| Formula | Space group | measured | Theory | Remark | Magnetic moment [μB/atom] |
|---|---|---|---|---|---|
| orthorhombic Al₄CO₄ | Cmc2₁, #36 | - | DFT-r2SCAN | - | 0.00 |
| ZrRh3Ge2 | P21/m | - | DFT-r2SCAN | - | 0.00 |
| CF-type CaAl₂O₄ | - | - | DFT-r2SCAN | - | 0.00 |
| hexagonal Zr₅Al₃N (zirconium aluminum nitride) | P6₃/mcm, #193 | - | DFT-r2SCAN | - | 0.00 |
| trigonal V₄Al₂CN | P-3m1, #164 | - | DFT-r2SCAN | - | 0.00 |
| rhombohedral K₄ZnP₂ (potassium zinc phosphide) | R-3m, #166 | - | LAK | - | 0.00 |
| HfVI6 | R3 | - | r²SCAN+U | the magnetic order is undecided | 0.38 |
| trigonal Sc₃Fe₈Al intermetallic | P3m1, #156 | - | DFT-r2SCAN | - | 0.00 |
| monoclinic Li₂RuO₃ (lithium ruthenium oxide) | C2/m, #12 | - | DFT-r2SCAN | the magnetic order is undecided | 0.00 |
| L10 FePt | P4/mmm | net moment 1.7 μB/atom | DFT-r2SCAN | - | 1.78 |
| tetragonal ordered Sr₀.₈Ca₀.₂Cl₂ | I4/m, #87 | - | r²SCAN+rVV10 | - | 0.00 |
| Zn2V4O9 | P-1 | - | r²SCAN+U | - | 0.40 |
| Sc2SnN | P63/mmc | - | r²SCAN+rVV10 | - | 0.00 |
| cubic CrSi (chromium silicide) | P2₁3, #198 | - | DFT-PBEsol | - | 0.00 |
| orthorhombic Mn₂SiO₄ | Pnma, #62 | - | r²SCAN+U | - | 0.00 |
| hexagonal CaNi₃Ga₂ intermetallic | P6₃/mmc, #194 | - | DFT-r2SCAN | - | 0.00 |